HSEsol run on CsPaTe3 [P63/mmc], no spin finished: cell volume per atom = 41.7 Å3/atom
DFT (r2SCAN) run on yttrium magnesium oxide (Y2Mg2O5) [P-3m1] finished: cell volume per atom = 12.6 Å3/atom
DFT (r2SCAN) run on yttrium cobalt hafnium nitride (YCoHfN3) [Pnma] finished: cell volume per atom = 12.3 Å3/atom
r²SCAN+rVV10 run on HoMnPS [C2/m] finished: cell volume per atom = 20.9 Å3/atom
DFT (r2SCAN) run on SrCa4Si2 [P4/nmm] finished: cell volume per atom = 32.7 Å3/atom
DFT (r2SCAN) run on barium magnesium manganese nitride (Ba2MgMn3N4) [P-6m2] finished: cell volume per atom = 15.1 Å3/atom
r²SCAN+U run on V3Si2O8 [C2] finished: cell volume per atom = 10.1 Å3/atom
r²SCAN+rVV10 run on Nb2SiO7 [P2] finished: cell volume per atom = 12.8 Å3/atom
DFT (r2SCAN) run on lithium tantalum manganese hydride (LiTaMnH6) [F-43m] finished: cell volume per atom = 6.5 Å3/atom
r²SCAN+D4 run on Bi2ZnTiO6 [P1] finished: cell volume per atom = 14.9 Å3/atom
r²SCAN+U run on nickel hafnium oxide (NiHf2O5) [C2/m] finished: cell volume per atom = 11.9 Å3/atom
DFT (r2SCAN) run on rhodium fluoride (Rh3F4) [P3] finished: cell volume per atom = 12.2 Å3/atom
DFT (r2SCAN) run on TaCo3Ru4 [Im-3m], no spin finished: cell volume per atom = 12.9 Å3/atom
DFT (r2SCAN) run on ZnGeC [P-3] finished: cell volume per atom = 16.6 Å3/atom
DFT (r2SCAN) run on zirconium gallium silicide (ZrGaSi2) [Cmcm] finished: cell volume per atom = 17.1 Å3/atom
r²SCAN+U run on nickel hafnium oxide (Ni2HfO4) [Cmcm] finished: cell volume per atom = 10.0 Å3/atom
r²SCAN+rVV10 run on titanium tungsten sulfide (TiWS4) [P2] finished: cell volume per atom = 19.6 Å3/atom
DFT (r2SCAN) run on lanthanum magnesium nitride (LaMg3N3) [I4132] finished: cell volume per atom = 14.9 Å3/atom
DFT (r2SCAN) run on bismuth oxide (Bi2O3) [P21/m] finished: cell volume per atom = 16.6 Å3/atom [observed: Bi2O3 (P-421c): volume = 16.91 Å³/atom (diffraction)]
DFT (r2SCAN) run on Ga2GeO5 [C2/c] finished: cell volume per atom = 9.7 Å3/atom
r²SCAN+U run on manganese vanadium oxide (MnV4O5) [P63/mmc] finished: cell volume per atom = 10.2 Å3/atom
r²SCAN+rVV10 run on Sc3InSe6 [C2/m] finished: cell volume per atom = 25.2 Å3/atom
r²SCAN+U run on cobalt manganese oxide (CoMn3O4) [Amm2] finished: cell volume per atom = 13.6 Å3/atom
r²SCAN+rVV10 run on yttrium ruthenium gallium antimonide (YRuGaSb3) [P4/nmm] finished: cell volume per atom = 22.9 Å3/atom